compound & space group & observed & method & mean atomic volume [Å^3/atom] \\
\hline
ZnAlSbTe & R3m & - & r²SCAN+rVV10 & 28.7 \\
Tm5Zn2Te2 & Cmce & - & r²SCAN+rVV10 & 25.1 \\
Pt$_2$HgPo$_3$ & P$\bar{3}$m1 & - & vdW-DF3-opt2 & 26.8 \\
ordered Ga$_{0.75}$Al$_{0.25}$N & Cm & - & B3LYP & 11.4 \\
HgTeO4 & C2/c & - & r2SCAN & 14.9 \\
BaAg2O2 & I41/amd & - & r2SCAN & 18.5 \\
CrSiS$_3$ & R$\bar{3}$ & - & r²SCAN+rVV10 & 18.9 \\
K$_5$Na$_3$Ta$_5$Nb$_3$O$_{24}$ & P1 & - & r2SCAN & 12.6 \\
Bi4SnTe7 & P-3m1 & - & HSE06+D3 & 32.0 \\
LiNbO3-type MgGeO$_3$ & - & MgGeO3 (C2/c): volume 10.88 Å³/atom (293 K, diffraction) & r2SCAN & 9.4 \\
Ba$_4$O$_3$ & R$\bar{3}$m & - & r2SCAN & 26.2 \\
ScB$_3$O$_6$ & C2 & - & r2SCAN & 11.5 \\
stannite CuZn$_2$GaSe$_4$ & - & - & r2SCAN & 22.2 \\
Al$_2$VO$_5$ & C2/c & - & r²SCANh & 9.1 \\
Li$_2$HgBi & F$\bar{4}$3m & - & r²SCAN+rVV10 & 22.4 \\
Nb$_3$MoS$_8$ & Pm & - & optB86b-vdW & 18.8 \\
Y2PS & R-3m & - & r2SCAN & 22.1 \\
TlTeI3 & P1 & - & HSE06 & 46.1 \\
rhombohedral YOF & R$\bar{3}$m & volume 13.10 Å³/atom (diffraction) & r2SCAN & 13.1 \\
LaIr$_3$Ge$_2$ & P6/mmm & - & r2SCAN & 17.7 \\
beta-Nb$_2$N & - & - & OFR2 & 13.4 \\
spinel Fe$_2$GeO$_4$ & - & volume 10.63 Å³/atom (diffraction) & r2SCAN & 10.5 \\
AlSe & P6$_3$/mmc & - & rev-vdW-DF2 & 25.0 \\
RhCu$_4$ & R$\bar{3}$m & - & r2SCAN & 12.1 \\
HfSnO$_4$ & P$\bar{4}$2$_1$m & - & HSE06 & 12.3 \\
LaY$_3$Se$_4$ & P6$_3$/mmc & - & r²SCAN+rVV10 & 24.8 \\
AuBr$_2$ & P$\bar{1}$ & - & r²SCAN+rVV10 & 28.3 \\
monoclinic double perovskite Sr$_2$DyTaO$_6$ & - & - & r²SCAN+rVV10 & 14.0 \\
Cu$_3$(SeO$_3$)$_2$F$_2$ & C2/m & - & r²SCAN+U+rVV10 & 13.1 \\
calcite-type FeBO$_3$ & - & volume 8.95 Å³/atom (diffraction) & r²SCAN+U & 9.0 \\
Li$_4$OsH$_6$ & R$\bar{3}$c & - & r2SCAN & 8.9 \\
ThAuSi & P$\bar{6}$m2 & volume 21.81 Å³/atom (diffraction) & r2SCAN & 22.3 \\